cubic CaCl₃K by WC -> computed minimum direct energy gap 5.033 eV
matlockite ClFPb, (100) in-plane biaxial strain of -2% by HSE06@PBE -> computed minimum direct energy gap 4.535 eV; vs expt.: unstrained ClFPb (P4/nmm): optical gap = 4.59 eV (single crystal, transmission edge)
Al₂As₃Ga₂P (space group P4̄m2) by r2SCAN meta-GGA -> computed minimum direct energy gap 1.609 eV
InGa₂P₃ (indium gallium phosphide) (space group Imm2), under an applied pressure of 2 GPa by DFT (PBEsol) -> computed minimum direct energy gap 1.375 eV
Sc2GeHfO7 (space group Cm), +2% biaxial strain in the (001) plane by revTPSS -> computed minimum direct energy gap 4.583 eV
ScInN2 (space group R-3m) by DFT-LDA -> computed minimum direct energy gap 2.749 eV
AgTaO₃ (silver tantalum oxide) (space group Cmcm) by PW91 -> computed minimum direct energy gap 1.870 eV
Ga₃AlO₆ (gallium aluminum oxide) (space group R3), (0001) in-plane biaxial strain of +2% by SCAN -> computed minimum direct energy gap 3.350 eV; vs expt.: Al0.5Ga1.5O3 (alloy, monoclinic beta, C2/m): band gap = 5.15 eV (film, XPS energy loss onset)
YLuAl₂O₆ (yttrium lutetium aluminum oxide) (space group P3̄m1), (0001) in-plane biaxial strain of +2% by LAK -> computed minimum direct energy gap 4.743 eV
14H-CSi, biaxially strained by -3.6% in the (0001) plane, cell otherwise fixed by GLLB-SC -> computed minimum direct energy gap 4.009 eV; vs expt.: unstrained CSi (cubic, F-43m): smallest direct gap = 6.0 eV (300 K)
ZrPtS₄ (zirconium platinum sulfide), 2D slab by GFN1-xTB (tight binding) -> computed minimum direct energy gap 0.946 eV
CdN₂ (cadmium nitride) (space group Pna2₁) by HSE03 -> computed minimum direct energy gap 1.674 eV